With HSE, we obtain for ZnZrF6 (R-3) (-1.6% uniaxial strain along [0001]) a calculated minimum vertical band gap of 8.755 eV.
Calculations on tetragonal Ag2InGaSe4 (I-42m) with HSE yield a calculated minimum vertical band gap of 0.836 eV. Experiment gives AgGa0.5In0.5Se2 (alloy, I-42d) a band gap of 1.4 eV (optical transmission edge).
With HSE, we obtain for tetragonal BeAl2SiN4 (I-42m) a calculated minimum vertical band gap of 4.710 eV.
With HSE, we obtain for Na2SnF6 (P-31m) a calculated minimum vertical band gap of 7.785 eV.
Calculations on orthorhombic indium tantalate (InTaO4) (Cmmm) ((001) plane strained biaxially by +4.5%) with DD-RSH-CAM yield a calculated minimum vertical band gap of 4.715 eV.
With rev-vdW-DF2, we obtain for rhombohedral In3GaSe2S2 (R3m) a calculated minimum vertical band gap of 0.586 eV.
Calculations on FrScTe2 (P63/mmc) with r2SCANh yield a calculated minimum vertical band gap of 2.060 eV.
Calculations on triclinic Cu2HgBrCl2I (P1) ((001) plane strained biaxially by -0.8%) with DD-RSH-CAM yield a calculated minimum vertical band gap of 2.876 eV.